Calculated properties

YbPb3(111) [Pm-3m], 11.1 Å film
functional: TM
WF: 3.59 eV

SrPdAuAs2(100) [P4/nmm], 4.5 Å film
functional: vdW-DF3-opt1
remark: doubtful
N(E) within ~0.2 eV of EF: 0.394 states/eV per atom

Y3ScO6 [R-3], Ni_Sc defect (site 1 of 2), 1 in 4
functional: r2SCAN
remark: doubtful
substitution energy: 7.91 eV

MgZn2O3 [P21/m], Cd_Zn defect (site 2 of 2), 1 in 8
functional: r2SCAN
theoretical width of the largest electronic gap close to EF: 2.212 eV
theoretical occupied-unoccupied gap: 2.212 eV
experiment: MgZn2O3 (alloy, P63mc): band gap 3.99 eV (film, optical transmission)

Co2Pt3Cu [P4/mmm]
functional: PBEsol+SOC
theoretical energy band gap: 0.00 eV

CrMn2Pt [P4/mmm]
functional: r2SCAN
remark: doubtful: the cell may not be fully relaxed
a-axis lattice constant: 3.948 angstrom
c-axis lattice parameter: 3.691 angstrom

NaLi2Sb(110) [Fm-3m], 7.2 Å film
functional: MS0
remark: doubtful: it includes the strain energy of another functional's geometry
surface energy per unit area: 0.57 J/m²

Y2SSe2 [R3m]
functional: evGW0@r2SCAN
theoretical energy band gap: 3.26 eV

CdSnAs2 [P-4m2], neutral As_Sn defect, 32-atom cell, from the pure elements
functional: SevenNet-l3i5 (machine-learned potential)
E_form: 0.75 eV

Ag2In2GeSe6 [Cc], neutral V_Ag defect (site 1 of 2), 44-atom cell, from the pure elements
functional: r2SCAN
E_form: 1.06 eV

Sc5CCl8 [C2/m]
functional: LDA
N(E) within ~0.4 eV of EF: 0.374 states/eV per atom

MgCu2SiS4 [Pmn21], Sb_Si defect, 1 in 4
functional: WC
remark: doubtful: it includes the strain energy of another functional's geometry
substitution energy: 2.73 eV

CdZn2S3(10-10) [P31m], 5.8 Å film
functional: Stillinger-Weber (force field)
surface energy per unit area: 1.05 J/m²

Mn2FePtNi4Pd4 [P1]
functional: PET-OMat-S (machine-learned potential)
atomic volume: 13.4 Å³/atom

RbMnSe2(100) [I-4m2], 3.9 Å film
functional: HSE06
N(E) within ~0.2 eV of EF: 0.194 states/eV per atom
spin polarization near EF: 100 %
maximum local spin moment: 4.012 μB

SrCa8Sb6 [R-3], Se_Sb defect, 1 in 12
functional: PBEsol
theoretical width of the largest electronic gap close to EF: 0.659 eV
theoretical occupied-unoccupied gap: 0.000 eV